{"compound": "Ca3CuAg", "space_group": "P21/m", "system": "(100) face", "method": "r2SCAN+rVV10", "γ_surf [J/m2]": 0.69}
{"compound": "Zn2WO4", "space_group": "C2/c", "system": "(010) surface", "method": "HSE06, as a correction to r2SCAN+U", "E_vac − EC (HSE06) [eV]": 4.03, "IP_HSE06 [eV]": 5.91}
{"compound": "Ta2Se", "space_group": "P4/nmm", "method": "r2SCAN", "volume [Å^3/atom]": 19.5, "expt.": "volume = 18.67 Å³/atom (diffraction)"}
{"compound": "Hg2CdZnS4", "space_group": "I-42m", "method": "HSEsol", "magnetic moment [Bohr magnetons per atom]": 0.00}
{"compound": "Y2Al3Si", "space_group": "Pmm2", "method": "r2SCAN", "G-modulus [GPa]": 51, "Young modulus [GPa]": 126}
{"compound": "Hf3AlGe5", "space_group": "Amm2", "system": "(102) face", "method": "r2SCAN", "γ_surf [J/m2]": 1.43}
{"compound": "Cs2HfF6", "space_group": "P-3m1", "method": "HSE06", "calculated minimum direct band gap [eV]": 9.38, "calculated band gap in the presence of spin-orbit coupling [eV]": 9.36, "mass per unit volume [g cm⁻³]": 5.03, "energy above the lowest-energy combination of other phases [meV/atom]": -44}
{"compound": "In11VW12O48", "space_group": "Cmmm", "method": "r2SCAN+U", "mass per unit volume [g cm⁻³]": 8.24, "energy above the lowest-energy combination of other phases [meV/atom]": 2}
{"compound": "BiIn3Te4", "space_group": "I4/mmm", "system": "C interstitial", "method": "r2SCAN+rVV10", "single-atom carbon binding energy in the host [eV]": -3.10, "volume change on inserting one C atom [Å^3]": 8.0, "net cell magnetic moment change ΔM for one added C atom [Bohr magnetons]": 0.00}
{"compound": "La3Ni3Zn", "space_group": "Cmcm", "system": "interstitial H", "method": "r2SCAN", "single-atom hydrogen binding energy in the host [eV]": 0.57, "volume change on inserting one H atom [Å^3]": 3.7, "net cell magnetic moment change ΔM for one added H atom [Bohr magnetons]": 0.00}
{"compound": "KCl", "method": "r2SCAN+rVV10", "volume [Å^3/atom]": 30.3, "expt.": "volume = 30.94 Å³/atom (diffraction)"}
{"compound": "Rb16Hg7PdF32", "space_group": "P4/mmm", "system": "(210) face", "method": "r2SCAN", "γ_surf [J/m2]": 0.28}
{"compound": "trirutile Al2TeO6", "method": "HSE06", "calculated energy band gap [eV]": 4.41}
{"compound": "SrYF5", "space_group": "C2/c", "method": "an estimate of Ce³⁺'s light (r2SCAN+U ΔSCF and a learned potential's force constants, scaled to measurement)", "estimated Ce³⁺ 5d→4f emission energy [eV]": 3.57}
{"compound": "Bi3NbO7", "space_group": "C2221", "system": "interstitial Na", "method": "r2SCAN, against HSE06's band edges", "donor ionisation energy (EC − ED) [eV]": 0.06, "deepest defect level measured from the nearest band edge [eV]": 0.06}
{"compound": "C6N16", "space_group": "P63/m", "method": "r2SCAN", "G-modulus [GPa]": 5, "Young modulus [GPa]": 13}
{"compound": "GdNi3", "space_group": "R-3m", "system": "(01-12) face", "method": "r2SCAN", "γ_surf [J/m2]": 1.77}
{"compound": "Sc3GeN", "space_group": "P4/mbm", "method": "r2SCAN", "elongation of the equilibrium crystal shape": 1.03, "flatness of the equilibrium crystal habit": 1, "percentage of total facet area from the dominant form in the equilibrium morphology [%]": 30, "area-weighted mean surface energy from the Wulff construction [J/m2]": 1.37, "energy of formation for a particle 5 nanometres in size [eV/atom]": -1.118, "particle sphericity from the Wulff construction": 0.94}
{"compound": "Hg2CdTeSe2", "space_group": "Cmc21", "system": "(110) face", "method": "r2SCAN+rVV10", "γ_surf [J/m2]": 0.29}
{"compound": "LiNi6Si4", "space_group": "P-6m2", "system": "(10-10) surface, no spin", "method": "r2SCAN", "γ_surf [J/m2]": 1.62}
{"compound": "Cd2GeS4", "space_group": "I-42m", "method": "HSE06", "K_HSE06 [GPa]": 34, "HSE06 shear modulus G [GPa]": 15, "Young's modulus calculated with HSE06 [GPa]": 40}
{"compound": "Hg2CdS3", "space_group": "Cc", "system": "S interstitial", "method": "the study of a defect in DD-RSH-CAM (with r2SCAN+rVV10's lattice and size correction)", "EC − ED (DD-RSH-CAM) [eV]": 0.42, "distance of the deepest charge transition level from the closer band edge, calculated with DD-RSH-CAM [eV]": 0.42}
{"compound": "InGaO2", "space_group": "R-3m", "method": "r2SCAN", "elongation of the equilibrium crystal shape": 1, "flatness of the equilibrium crystal habit": 1.88, "percentage of total facet area from the dominant form in the equilibrium morphology [%]": 33, "area-weighted mean surface energy from the Wulff construction [J/m2]": 0.836, "energy of formation for a particle 5 nanometres in size [eV/atom]": -1.551, "particle sphericity from the Wulff construction": 0.86}
{"compound": "Ti3MoIr", "space_group": "Cmcm", "system": "(010) face", "method": "r2SCAN", "γ_surf [J/m2]": 1.82}